DFT results

trigonal Sn₇Ge₂Si₇ [P3m1, No. 156] by TPSS (remark: doubtful: it includes the strain energy of another functional's geometry) => formation energy 0.17 eV/atom
rhombohedral Li₂NbSbO₆ [R3, No. 146], R3 ordering, 77% unlike pairs by DFT-PBE => calculated band gap 2.89 eV
monoclinic Ag₂AsO₃F [C2/c, No. 15], uniaxial [100] strain of -4.5%, laterally clamped by DFT-PBEsol => energy relative to the unstrained cell 7.969 meV/atom, uniaxial stress, positive in tension -4.158 GPa
orthorhombic CoNi₄Si₁₀ [Immm, No. 71] by DFT-PBEsol => longest distance from Si to its first shell of neighbours 2.344 Å
orthorhombic NbVP₂ [Imm2, No. 44] by revTPSS (remark: doubtful) => density of states within about 0.2 eV of the Fermi level 0.228 states/eV per atom
trigonal PbGe₂Se₃ [P3̄m1, No. 164], biaxially strained by +0.8% in the (0001) plane by DFT-PBE => lattice constant a 4.155 Å, lattice constant c 10.13 Å, density 6.460 g/cm³, mean distance to the nearest neighbour 2.900 Å, shortest distance from Se to its first shell of neighbours 2.864 Å, longest distance from Se to its first shell of neighbours 3.077 Å
orthorhombic NbPtSi₂ [Pmmm, No. 47] by DFT-PBE => volume 14.9 Å³/atom
rhombohedral AlB₂N₃ [R32, No. 155], pressurized to 2 GPa by rVV10 => hole mass (harmonic mean over directions) 0.891 m_e
Sb2Te3, sheet by DFT-HSE06 (remark: doubtful) => calculated smallest direct gap 1.197 eV
CsCl-type TmMg by DFT (LDA) => volume 25.9 Å³/atom; vs expt.: volume = 26.35 Å³/atom (diffraction)
ScInAl2O6 [P-3m1], at 9 GPa by DFT-PBEsol => lattice constant a 3.197 Å, lattice constant c 11.54 Å, density 5.038 g/cm³, mean distance to the nearest neighbour 1.898 Å, shortest distance from In to its first shell of neighbours 2.144 Å, longest distance from In to its first shell of neighbours 2.144 Å
orthorhombic GeZnSSe [Amm2, No. 38] by DFT (LDA) => volume 19.0 Å³/atom
tetragonal Fe₆PtCu [P4/mmm, No. 123] by DFT-PBEsol => formation energy 0.06 eV/atom
tetragonal CaFe₂S₄ [I4₁/amd, No. 141], pressurized to 6 GPa by DFT-PBE (remark: doubtful: the average over energy may be far from the value at the Fermi level itself, and can even change the other way) => density of states within about 0.4 eV of the Fermi level 0.535 states/eV per atom
TeMoO6, sheet by DFT-PBEsol => lattice constant a 3.738 Å, lattice constant b 3.800 Å, mean distance to the nearest neighbour 1.813 Å, height between the outermost atoms 6.337 Å, longest distance from Te to its first shell of neighbours 1.985 Å
Ga4SiO8 [C2/m] by DFT-PBEsol => volume 10.5 Å³/atom
cubic SnSi₃C₄ [P4̄3m, No. 215], -0.8% [111] uniaxial strain by HSE06@PBE => calculated smallest direct gap 2.513 eV
rhombohedral RuCu₃ [R3̄m, No. 166] by DFT-PBE => formation energy 0.15 eV/atom
monoclinic In₂AlAs₃ [Cc, No. 9], biaxially strained by +2% in the (010) plane by HSE06@PBE => calculated smallest direct gap 0.717 eV
hexagonal TaNbC₂ [P6̄m2, No. 187] by RPBE => density of states within about 0.2 eV of the Fermi level 0.811 states/eV per atom, mean Fermi velocity 3.551 10⁵ m/s
tetragonal Ga₄PBi₂Sb [I4̄2m, No. 121], uniaxial [001] strain of +4.5%, laterally clamped by DFT-PBE => energy relative to the unstrained cell 12.22 meV/atom, uniaxial stress, positive in tension 2.939 GPa
orthorhombic InNbO₂S₂ [Cmmm, No. 65] by DFT-PBE => formation energy -1.32 eV/atom
Ni4TiGeO8 [F-43m] by DFT-PBEsol (remark: not the ground state) => net magnetic moment 0.57 μB/atom
trigonal TaWMoN₃ [P3m1, No. 156], biaxially strained by +1% in the (0001) plane by DFT-PBE => strain normal to the (0001) plane -0.668 %
rhombohedral CaCeRu₂O₆ [R32, No. 155], pressurized to 2 GPa by DFT-PBEsol => density of states within about 0.2 eV of the Fermi level 0.602 states/eV per atom, spin polarisation near the Fermi level -50.66 %, largest spin moment on one atom 0.739 μB
gallium(II) selenide, ultrathin sheet, ε = +1.6% along the shortest lattice translation, zero transverse strain by DFT-PBEsol => ionization energy 5.84 eV
ZrSi2N4 [P21/m] by PET-OMAD-S (machine-learned potential) => formation energy -1.24 eV/atom
Fe2CoPt [Amm2] by DFT-PBE => net magnetic moment 1.87 μB/atom
orthorhombic La₂Ni₅Cu₅ [Amm2, No. 38], biaxially strained by -3% in the (001) plane by optB88-vdW => density of states within about 0.4 eV of the Fermi level 0.524 states/eV per atom
Al2AsSb [P-4m2], +3% biaxial strain in the (001) plane by DFT-PBEsol => lowest optical phonon at the zone centre (negative if imaginary) 77.55 cm⁻¹
austenite (elemental iron) by DFT-PBEsol (remark: not the ground state) => net magnetic moment 0.45 μB/atom; vs expt.: Fe (fcc, Fm-3m): saturation moment per atom = 2.5 μB (film, metastable fcc, epitaxial, high-spin, lattice constant 3.65 A)
pyrochlore indium digermanate by rev-vdW-DF2 => mean electron effective mass 0.19 m_e